Calculated properties

Formula & Space group & System & Theory & Result & measured \\
\hline
Hf7TiO16 & P-1 & - & r2SCANh & heat of formation -3.76 eV/atom & - \\
Hf3ZnN & Cmcm & - & r2SCAN & volume per atom 16.2 Å³ per atom & - \\
AuSbS & Pca21, #29 & - & r2SCAN+D4 & volume per atom 25.1 Å³ per atom & - \\
Zr3O3N2 & Cmcm, #63 & - & r2SCAN+rVV10 with independent particles and HSE06's gap, at long wavelengths & zero-frequency birefringence at the independent-particle level 0.302; independent-particle refractive index in the long-wavelength limit 2.23 & - \\
cesium hexachlororuthenate & Fm-3m, #225 & - & HSE06 & calculated electronic band gap 1.74 eV & - \\
La2In3Sn3 intermetallic & P4mm, #99 & - & r2SCAN, for the best-conducting or the mean polarisation & lowest plasmon resonance energy (max-conductivity or avg. polarization) 12.58 eV & - \\
ceria (CeO2) & Fm-3m & - & r2SCAN+U & volume per atom 13.4 Å³ per atom & volume 13.18 Å³/atom (298 K, diffraction) \\
Fe-langasite Sr3Fe3SbSi2O14 & - & - & PBEsol+DMFT at 600 K with no U on the anions, paramagnetic, at long wavelengths & long-wavelength refractive index from DMFT 1.82 & - \\
HfTaNi6 & P-6m2 & (30-31) surface, no spin & r2SCAN & surface energy 2.57 J/m² & - \\
lithium ruthenate & C2/m, #12 & - & r2SCAN & ρ_calc 5.12 g cm⁻³; decomposition energy ΔEd (compound minus competing phases) -12 meV atom⁻¹; crystal binding energy relative to isolated atoms 4.71 eV/atom; density of states at the Fermi level 0.06 per eV per atom & - \\
chalcopyrite copper indium disulfide & I-42d, #122 & temperature: 300, mass of: Cu, mass: 114.8 & Boltzmann equation in r2SCAN, with Cu's mass set to 114.8 & orientation-averaged phonon thermal conductivity at 300 K from the Boltzmann transport equation using r²SCAN and a modified mass for one element 5.05 W/(m K); phonon thermal conductivity κph in the highest-κ direction at 300 K, from the Boltzmann equation with r2SCAN and a modified mass for one element 5.26 W/(m K); lattice thermal conductivity along the least conductive direction at 300 K (BTE, r2SCAN, one element's atomic mass modified) 4.94 W/(m K); lattice thermal conductivity anisotropy κ_max/κ_min at 300 K with one element's mass changed (BTE, r2SCAN) 1.06; κ_lat (avg., isotopically pure, 300 K, r2SCAN-BTE, mass of one element modified) 5.07 W/(m K); r²SCAN BTE mode-averaged phonon linewidth normalized by frequency at 300 K with mass substitution on one element 1.93 % & - \\
ordered CdSe0.75S0.25 & R3m, #160 & temperature: 300 & Boltzmann equation in the hybrid HSE06 & direction-averaged lattice thermal conductivity κ_lat at 300 K from the HSE06 phonon BTE 8.18 W/(m K); HSE06 Boltzmann-transport lattice thermal conductivity κl along the poorest-conducting direction at 300 K 8.14 W/(m K); ratio of κL along the most conductive direction to that along the least conductive at 300 K (Boltzmann transport, HSE06) 1.01; mode-averaged relative phonon linewidth ⟨Γ/ω⟩ (HSE06 + BTE, 300 K) 2.45 %; wave-like tunneling fraction of κL at 300 K from the Boltzmann transport equation with HSE06 1.96 % & - \\
BiTiNbO6 & Pna21 & - & r2SCAN & ρ_calc 6.67 g cm⁻³; decomposition energy ΔEd (compound minus competing phases) 12 meV atom⁻¹; crystal binding energy relative to isolated atoms 6.02 eV/atom & - \\
Sc4Sb3Se & Cmmm, #65 & - & r2SCAN & heat of formation -1.29 eV/atom & - \\
Nb8Tc intermetallic & I4/mmm, #139 & (211) surface & r2SCAN & E_vac − EF 4.05 eV & - \\
barium neodymium sulfide BaNd2S4 & I-42d, #122 & - & r2SCAN+rVV10 & ρ_calc 5.38 g cm⁻³; decomposition energy ΔEd (compound minus competing phases) 33 meV atom⁻¹ & BaNd2S4 (CaFe2O4 type, Pnma): density 4.83 g/cm³ (X-ray density) \\